Q: What does r²SCAN give for VFeB2 in Imma?
A: The V/N is 8.6 Å3/atom.

Q: What does HSE06 give for monoclinic Ac$_{2}$InSe$_{4}$Cl in C2/m, no. 12?
A: The computed min. direct gap is 1.37 eV.

Q: What does r²SCAN give for cubic Mg$_{3}$Ag$_{8}$In$_{5}$ in Pm-3m, no. 221 (non-spin-polarized)?
A: The bulk modulus is 77 GPa.

Task: estimate the PBE result for Na4VO4Cl in I-4.
Answer: V/N 17.2 Å3/atom

Task: estimate the r2SCAN+rVV10 result for TlCoCl3 in Pm-3m.
Answer: E$_{f}$ -1.10 eV per atom

Task: estimate the the Bethe-Salpeter equation (on r2SCAN's bands) result for trigonal Mg$_{3}$As$_{2}$Cl$_{12}$ in P3, no. 143 (gap: HSE06).
Answer: S$_{1}$ exciton binding energy (BSE) 1.714 eV, energy offset ΔE of the lowest optically bright exciton from the lowest singlet state 240 meV, total oscillator strength of the first bright excitonic transition 0.77 per nm³, f$_{osc}$ (first bright exciton, optimal polarization) 1.2 per nm³ and singlet–triplet exchange splitting of the lowest exciton 710.1 meV

Task: estimate the r2SCAN+rVV10 result for orthorhombic KNiO$_{2}$ in Pmmn, no. 59.
Answer: V/N 13.7 Å3/atom

Q: What does r2SCAN+rVV10 give for cubic sodium iodide in Fm-3m, no. 225?
A: The V/N is 32.7 Å3/atom.
When it is measured, the volume is 33.90 Å³/atom (diffraction).

Task: estimate the r2SCAN+U result for triclinic Li$_{2}$CoW$_{2}$O$_{8}$ in P-1, no. 2.
Answer: maximum spin polarization of the current over all directions 0.0 %, largest altermagnetic band splitting 0.00 eV and mean altermagnetic band splitting 0.000 eV

Q: What does PBE give for tetragonal Yb$_{3}$S$_{2}$F$_{4}$ in I4/mmm, no. 139?
A: The bulk modulus is 86 GPa.

Task: estimate the r²SCAN result for rhombohedral Li$_{8}$Co$_{3}$S$_{8}$ in R3m, no. 160.
Answer: E$_{f}$ -1.00 eV per atom

Task: estimate the r²SCAN result for YHf4TaGa4 in Pm.
Answer: G-modulus 71 GPa and elastic modulus 178 GPa

Task: estimate the r²SCAN result for OsBe in Pm-3m.
Answer: net magnetic moment μ 0.00 μB per atom

Q: What does r²SCAN give for hexagonal BaAuP in P6$_{3}$/mmc, no. 194?
A: The E$_{f}$ is -1.04 eV per atom.

Task: estimate the r²SCAN result for LiInSnF6 in Pc.
Answer: computed min. direct gap 4.62 eV

Task: estimate the PBE result for cubic thorium monotelluride in Fm-3m, no. 225.
Answer: density 9.48 g/cm³, cohesive energy (E$_{coh}$) 5.36 eV per atom and DOS at the Fermi level 0.88 per eV per atom
When ThTe (CsCl type, Pm-3m) is measured, the density is 10.65 g/cm³ (X-ray density).

Q: What does r2SCAN+D4 give for orthorhombic boron oxyfluoride in Pmn2$_{1}$, no. 31?
A: The computed offset of the lowest direct gap above the band gap E$_{g}$ in a free-standing single layer is 0.00 eV, the ionisation energy of a free-standing layer is 10.78 eV, the vacuum potential step across an isolated monolayer is 0.00 eV, the computed ΔE$_{g}$ (free-standing 1L − bulk) is 0.09 eV and the net magnetic moment per unit area of a freestanding monolayer is 0 μB per nm².

Q: What does r2SCAN+U give for NaMg3CrO5 in C2/m?
A: The V/N is 9.6 Å3/atom.

Q: What does r²SCAN give for cubic Ni$_{2}$ZnSn in Fm-3m, no. 225?
A: The bulk modulus is 157 GPa.

Task: estimate the r²SCAN result for triclinic Cu$_{2}$ZnTcO$_{6}$ in P-1, no. 2.
Answer: V/N 11.3 Å3/atom

Task: estimate the r²SCAN result for orthorhombic strontium metatantalate in Cmcm, no. 63.
Answer: density 7.05 g/cm³, energy above the lowest-energy combination of other phases 82 meV/atom and cohesive energy (E$_{coh}$) 7.08 eV per atom

Q: What does r2SCAN+rVV10 give for Rb2SbCl6 in Fm-3m?
A: The density is 3.31 g/cm³, the energy above the lowest-energy combination of other phases is -10 meV/atom, the cohesive energy (E$_{coh}$) is 3.02 eV per atom and the DOS at the Fermi level is 0.38 per eV per atom.

Task: estimate the r2SCAN+U result for NaNiF3 in Pm-3m.
Answer: density 3.77 g/cm³

Q: What does r2SCAN+rVV10 give for triclinic Ni$_{5}$V$_{2}$O$_{8}$F$_{4}$ in P-1, no. 2?
A: The largest local moment is 1.65 Bohr magnetons, the magnetization is 0.00 T and the energetic preference for ferromagnetism over the lowest-lying alternative ordering is -8 meV per magnetic atom.